Computed values

formula	symmetry	observed	theory	atomic volume [Å3/atom]
cubic beryllium telluride	F-43m	-	r²SCAN	23
rhombohedral Cs<sub>2</sub>InPt<sub>2</sub>	R-3m	-	r²SCAN+rVV10	42
monoclinic C<sub>2</sub>GaS<sub>4</sub>Zr<sub>4</sub>	P2/m	-	r²SCAN	17
orthorhombic Ca<sub>3</sub>Se<sub>2</sub>Te	Pmmn	-	r²SCAN+rVV10	28
trigonal O<sub>6</sub>Si<sub>2</sub>Zr	P-31m	-	r²SCAN	9
tetragonal AgHfS<sub>2</sub>ScSe<sub>2</sub>	P4<sub>1</sub>22	-	HSE06	24
Li2CrO4	R-3	volume 12.68 Å³/atom (diffraction)	r²SCAN+U	12
NdGaO3	Pnma	volume 11.44 Å³/atom (diffraction)	r²SCAN	12
monoclinic CuNa<sub>2</sub>PtSn<sub>2</sub>	P2<sub>1</sub>/c	-	r²SCAN	21
rhombohedral Bi<sub>2</sub>K<sub>6</sub>O	R-3	-	r²SCAN+rVV10	34
Rh2SnAs	P21/c	-	r²SCAN+rVV10	17
BiSbClF7	P-1	-	HSE06	24
trigonal AuMg<sub>2</sub>O<sub>4</sub>Sc	P-3m1	-	HSEsol	12
cubic AuLaPt<sub>4</sub>	F-43m	-	r²SCAN	19
Sr3Ru2O9	R-3m	-	r²SCAN	12
triclinic Al<sub>2</sub>GaInTe<sub>6</sub>	P1	-	HSE06	34